Computed values

r²SCAN gives potassium tetraborate (K2B4O7) in No. 2 a mean atomic volume of 12.0 Å3/atom. When it is measured, the volume is 11.92 Å³/atom (diffraction).

BEEF-vdW gives Ga2 Y1 in No. 191 a mean atomic volume of 21.3 Å3/atom. Measurements on it find a volume of 21.10 Å³/atom (diffraction).